[PBEsol+D3(BJ)] TeSe2 (C2/m), -1.5% biaxial strain in the (100) plane: energy relative to the unstrained cell = 3.530 meV/atom, mean in-plane stress, positive in tension = -1.153 GPa
[BEEF-vdW] Y2PtCu (No. 38): volume = 22.3 Å³/atom
[PET-OMat-S (machine-learned potential)] ordered Hf1.75Zr0.25Al (No. 8): volume = 20.5 Å³/atom
[MACE-MPA-0 (machine-learned potential)] YAgZnAl2 (No. 107): volume = 19.5 Å³/atom
[HSE12] FeNi5 (No. 10): volume = 11.4 Å³/atom
[r²SCAN] CdTe (cadmium telluride), +3% [110] uniaxial strain: volume = 35.6 Å³/atom; vs lab value: unstrained CdTe (F-43m): volume = 34.01 Å³/atom (diffraction)
[PET-MAD-S 1.6+D3(BJ) (machine-learned potential)] TeS2 (C2), +2.25% shear strain between [001] and [010] (remark: doubtful: it relaxed to a cell whose proportions differ from the given one's by over 8%): lowest optical phonon at the zone centre (negative if imaginary) = 132.8 cm⁻¹
[HSE12s] Hf3TiPd2 (P4mm), -0.8% biaxial strain in the (001) plane: volume = 18.6 Å³/atom